Formula; Symmetry; Case; Method; Result; measured
wolframite-type MgMoO4; P2/c; Si substituting for Mg, 1 in 4; HSE; "length of lattice vector a 4.566 Å; b-axis lattice constant 5.621 Å; cell length c 4.878 Å; mean dopant–neighbour distance over the 6 closest atoms 1.863 Å; relative change in volume per atom -3.852 %"; -
intermetallic Pt₂Pd₇; P-62m; -; r²SCAN; "length of lattice vector a 7.652 Å; cell length c 2.695 Å; ρ 13.79 g/cm3; mean nearest-neighbor separation 2.670 Å; closest atom–atom distance 2.650 Å"; -
Ag₄GaSnSb₂ (silver gallium tin antimonide); Pmm2; -; GGA-PBEsol; "length of lattice vector a 4.283 Å; b-axis lattice constant 4.258 Å; cell length c 8.910 Å; ρ 8.824 g/cm3; mean nearest-neighbor separation 2.951 Å; average bond length from Ga to its 12 closest atoms 3.122 Å"; -
L12 Pt3Ag; Pm-3m; V substituting for Ag, 1 in 8; r²SCAN; "length of lattice vector a 3.956 Å; mean dopant–neighbour distance over the 12 closest atoms 2.737 Å; relative change in volume per atom -0.842 %"; -
Ca2PdIn; P4/mmm; -; r²SCAN; "length of lattice vector a 3.600 Å; cell length c 7.639 Å"; -
NaCl-type ScSe; -; -; r²SCAN; length of lattice vector a 5.470 Å; a = 5.437 Å (diffraction)
intermetallic Y₄RuIr; C2/c; -; r²SCAN; "length of lattice vector a 8.969 Å; b-axis lattice constant 12.96 Å; cell length c 6.344 Å"; -
intermetallic TiNiAg; I4mm; -; r²SCAN; "length of lattice vector a 3.169 Å; cell length c 8.654 Å; ρ 8.193 g/cm3; mean nearest-neighbor separation 2.568 Å; closest atom–atom distance 2.509 Å"; -
intermetallic ZrIrGa₅; P4/mmm; -; GGA-PBEsol; "length of lattice vector a 4.210 Å; cell length c 6.647 Å"; -
Sr₂Ti₂As₂OF₂; I4/mmm; Mn replacing Ti, x_Mn = 12.5%; GGA-PBEsol; "length of lattice vector a 3.992 Å; cell length c 19.33 Å; mean dopant–neighbour distance over the 2 closest atoms 1.953 Å; relative change in volume per atom -0.642 %"; -
Co5InAl4; P4/mmm; -; r²SCAN; "length of lattice vector a 2.843 Å; cell length c 14.80 Å; ρ 7.185 g/cm3; mean nearest-neighbor separation 2.464 Å; closest atom–atom distance 2.426 Å"; -
A15 Ta₃Sn; -; Hf replacing Ta, site fraction 1/24; r²SCAN; "length of lattice vector a 5.304 Å; mean dopant–neighbour distance over the 14 closest atoms 3.106 Å; relative change in volume per atom 0.630 %"; -
intermetallic Cr₃Al; Pm-3n; In replacing Al, x_In = 12.5%; r²SCAN; "length of lattice vector a 4.588 Å; mean dopant–neighbour distance over the 12 closest atoms 2.632 Å; relative change in volume per atom 1.702 %"; -
ordered MgSiP₁.₅As₀.₅; C2; -; r²SCAN; "length of lattice vector a 11.77 Å; b-axis lattice constant 5.752 Å; cell length c 5.789 Å"; -
Sr₂Sb₂O₂S₃; C2/m; -; r²SCAN; "length of lattice vector a 13.00 Å; b-axis lattice constant 3.905 Å; cell length c 9.478 Å"; -
hexagonal WSi₂; P6₂22; Sn replacing Si, x_Sn = 5.56%; r²SCAN; "length of lattice vector a 4.623 Å; cell length c 6.660 Å; mean dopant–neighbour distance over the 10 closest atoms 2.710 Å; relative change in volume per atom 2.648 %"; -